PBE+D3(BJ) gives a nanosheet of ordered Hf₀.₅Ti₀.₅S₂ (space group P2/m, #10) (2L) a cleavage energy of 0.47 J/m2.
GGA-PBE gives the (11-20) surface of Hf4Al2CN (space group P-3m1) (8.0 Å film) a theoretical VBM–CBM gap of 0.00 eV.
GGA-PBE gives a CsCl-type CoFe(110) slab (12.1 Å thin film) a total magnetic moment per atom of 2.27 Bohr magnetons per atom.
GGA-PBE gives Cu2Sb (space group P4/nmm) (under -1.5% of biaxial strain in the (001) plane) a density of states within about 0.4 eV of the Fermi energy of 0.302 states/eV per atom.
GGA-PBE predicts that a (11-20) film of AgAl (about 9 Å thick, with Ga for the outermost Al) has a theoretical VBM–CBM gap of 0.00 eV.
HSEsol gives the (001) surface of YSc2N3 (space group Immm) (9.8 Å film) a conduction band minimum below the vacuum level of 3.19 eV.
RPBE predicts that a ZnTe(110) slab (space group F4̄3m, #216) (12.9 Å thin film) has a VBM depth below vacuum of 5.01 eV. Experimentally, it has an ionisation energy of 5.76 eV ((110) face).
BLYP predicts that the (10-11) surface of corundum-type Ti2O3 (space group R-3c) (8.3 Å film) has a density of states within about 0.2 eV of the Fermi energy of 0.422 states/eV per atom.